{"formula": "Ba₂ScAsS₅O", "sg": "I4mm", "xc": "rVV10", "remark": "doubtful: it includes the strain energy of another functional's geometry", "energy of mixing ΔE_mix (reference states: Ba₂ScAsO₆ and Ba₂ScAsS₆, both in space group Fm3̄m) [meV atom⁻¹]": 33.79}
{"formula": "GaAl₃BP₅", "sg": "R3m", "case": "biaxial ε∥ = +2%, (0001) plane", "xc": "HSE06", "computed bandgap energy [eV]": 1.5}
{"formula": "W₂AuPd₃", "sg": "Pmm2", "case": "+2.4% uniaxial strain parallel to [001]", "xc": "r2SCAN", "mean atomic volume [Å3/atom]": 15}
{"formula": "KCsMg2As2", "sg": "P4mm", "xc": "r2SCAN", "remark": "without LO-TO splitting", "top zone-centre optical mode [cm⁻¹]": 296}
{"formula": "FePt₂Ni", "sg": "P4/mmm", "xc": "PBEsol", "formation energy per atom [eV per atom]": -0.2}
{"formula": "ZnO", "sg": "P6₃mc", "xc": "HSE06", "computed Eg (direct) [eV]": 2.447, "lab value": "ZnO (hexagonal, P63mc): band gap 3.3 eV"}
{"formula": "Ba₂AuP", "sg": "Fm3̄m", "xc": "r2SCAN", "electron effective mass m* [m_e]": 0.17}
{"formula": "Zr₂As", "sg": "I4/mmm", "xc": "r2SCAN", "remark": "without LO-TO splitting", "top zone-centre optical mode [cm⁻¹]": 280}
{"formula": "Ag2HgSnS3Se", "sg": "Cm", "xc": "AM05", "mean atomic volume [Å3/atom]": 25}
{"formula": "CsLiTe", "sg": "P-6m2", "xc": "PET-OMAD-S (machine-learned potential)", "remark": "without LO-TO splitting", "top zone-centre optical mode [cm⁻¹]": 316}
{"formula": "ordered In₀.₇₅Ga₀.₂₅N", "sg": "R3̄m", "xc": "AM05", "remark": "doubtful: it includes the strain energy of another functional's geometry", "formation energy per atom [eV per atom]": 0.1}
{"formula": "Zn₂OSe", "sg": "I4̄2d", "xc": "LDA", "computed bandgap energy [eV]": 0.5}
{"formula": "NbAu₂", "sg": "P6/mmm", "xc": "LDA", "mean atomic volume [Å3/atom]": 17, "lab value": "volume 16.89 Å³/atom (diffraction)"}
{"formula": "TiIr", "sg": "Cmmm", "xc": "GAM", "formation energy per atom [eV per atom]": -0.7}
{"formula": "Hf₂Ge", "sg": "I4/mcm", "xc": "r2SCAN", "min. optical phonon freq. at Γ (imag. as negative) [cm⁻¹]": 92.11}
{"formula": "CaCd2Al2Se6", "sg": "P1", "case": "on the lattice of CaMg2Al2Se6", "xc": "r2SCAN+D3(BJ)", "direction-averaged optical dielectric constant": 5.235, "directionally averaged long-wavelength refractive index": 2.288}